Simulation summary

Formula & Space group & Case & Functional & Remark & Result & measured \\
\hline
half-Heusler BiPdLa & - & - & RPBE & - & lattice constant a 7.022 Å & a = 6.82 Å \\
CuNb3O8 & P21/c & on the r2SCAN structure & LC-ωPBE & - & calculated band gap 6.57 eV & band gap 1.3 eV (300 K) \\
MnGeAs2 & I-42d, tetragonal & - & PBEsol & - & volume 22.4 Å³/atom & - \\
VAg2I3O11 & Pbca, orthorhombic & - & revPBE & - & volume 17.7 Å³/atom & - \\
SrN2O6 & Pa-3, cubic & - & BEEF-vdW & - & isotropic shear modulus 9.68 GPa; isotropic Young's modulus 26.0 GPa; isotropic Poisson's ratio 0.343; elastic constant C11 35.8 GPa; elastic constant C12 23.6 GPa; elastic constant C13 23.6 GPa & shear modulus 11.5 GPa (293 K, Hill average of single-crystal elastic constants), Young's modulus 30.9 GPa (293 K, Hill average of single-crystal elastic constants), Poisson's ratio 0.347 (293 K, Hill average of single-crystal elastic constants), C11 42.5 GPa (at 293 K), C12 29.21 GPa (293 K, ultrasonic) \\
LiMnPO4 & Pnma & - & r2SCAN+D4 & - & volume 10.6 Å³/atom & volume 10.81 Å³/atom (diffraction) \\
gamma-AlTi & - & - & vdW-DF3-opt2 & - & volume 15.9 Å³/atom & - \\
Os2Si3 & Pbcn, orthorhombic & - & revTPSS & - & energy of formation -0.51 eV/atom & formation enthalpy -49.5 kcal/mol, or -0.429 eV/atom (298 K) \\
rock-salt KBr & Fm-3m & - & revPBE & - & bulk modulus 11 GPa & bulk modulus 14.8 GPa (NaCl structure, 298 K, adiabatic) \\
1T-NiTe2 & P-3m1, trigonal & - & PBE0 & - & energy of formation -0.28 eV/atom & formation enthalpy -21 kcal/mol (298 K) \\
BaV2O6·H2O & P212121 & - & LDA & - & isotropic shear modulus 19.2 GPa; isotropic Young's modulus 49.5 GPa; isotropic Poisson's ratio 0.291; elastic constant C11 71.2 GPa; elastic constant C12 36.1 GPa; elastic constant C13 27.4 GPa & - \\
WOCl4 & I4, tetragonal & - & revPBE+D3 & D3 may have made this false & calculated least direct gap 2.03 eV & - \\
wurtzite-stannite CdLi2GeS4 & - & with r2SCAN cell and atomic positions & G0W0 from r2SCAN & - & calculated least direct gap 4.13 eV & band gap 3.15 eV \\
TiEuO3 & Pm-3m, cubic & - & revPBE+D3 & - & elastic constant C33 344 GPa; elastic constant C44 95.2 GPa; elastic constant C66 95.2 GPa & C44 116.3 GPa (cubic perovskite, single crystal, 288 K, resonant ultrasound spectroscopy) \\
PbCl2-type ThS2 & Pnma & - & PET-MAD (a learned potential that was trained on r2SCAN), at its own relaxed structure and not DFT's & - & volume 22.2 Å³/atom & volume 22.29 Å³/atom (diffraction) \\
chalcopyrite CdSiAs2 & I-42d & - & PBEsol & - & lattice constant a 5.874 Å; lattice constant c 10.968 Å & a = 5.884, c = 10.882 Å (chalcopyrite, 298 K) \\
W10O29 & P2/m, monoclinic & - & r²SCAN & - & net moment 0.00 μB/atom & - \\
half-Heusler BiPtLu & - & - & vdW-DF3-opt2 & - & volume 24.3 Å³/atom & - \\
rutile MnF2 & P4_2/mnm, tetragonal & - & BLYP & in its own antiferromagnetic order & net moment 0.00 μB/atom & - \\
SnNbNi2 & Fm-3m, cubic & - & BLYP & - & longitudinal speed of sound 4.55 km/s; transverse speed of sound 1.67 km/s; Debye temperature 212 K & Debye temperature 208 K (calorimetric, low-temperature specific heat) \\
MnPb2O4 & P-42_1c, tetragonal & - & r²SCAN & - & spin moment of Mn 2.47 μB & - \\
γ-WAg2O4 & Fd-3m, cubic & - & PBE0 & - & volume 15.0 Å³/atom & - \\
Pb2NbO2(SeO3)2Cl & P21 & - & revTPSS & - & lattice constant a 8.674 Å; lattice constant b 5.444 Å; lattice constant c 10.831 Å; cell angle β 112.17 degrees & - \\
pyrite-type RuSe2 & - & - & optB88-vdW & - & volume 18.2 Å³/atom & volume 17.42 Å³/atom (diffraction) \\
skutterudite Os4EuSb12 & - & - & RPBE & - & volume 25.2 Å³/atom & - \\
Mo3Bi2O12 & P2_1/c, monoclinic & - & PBEsol & - & volume 13.9 Å³/atom & volume 14.13 Å³/atom (296 K, diffraction) \\
TbFeO3 & Pnma & - & r2SCAN+rVV10, with HSE06's ε∞ & - & static permittivity 26.9 & static permittivity 21.7 (orthorhombic perovskite, single crystal, along c, 300 K, infrared reflectivity fit) \\
TaAlCa2O6 & P2_1/c, monoclinic & - & r²SCAN & - & static permittivity 21.2 & Ca(Al0.5Ta0.5)O3 (alloy, perovskite, P21/c): static permittivity 20 (ceramic, microwave frequency) \\
Bi3CsSe5 & Pnma, orthorhombic & - & r²SCAN & - & energy of formation -0.68 eV/atom & - \\
2H-MoSe2 & P6_3/mmc, hexagonal & - & LDA & - & volume 19.4 Å³/atom & - \\
InNaTe2 & I4/mcm, tetragonal & - & LDA & - & volume 28.9 Å³/atom & volume 31.53 Å³/atom (diffraction) \\
B1 HfC & - & - & PBEsol & - & bulk modulus 249 GPa & bulk modulus 242 GPa (B1 NaCl, 298 K) \\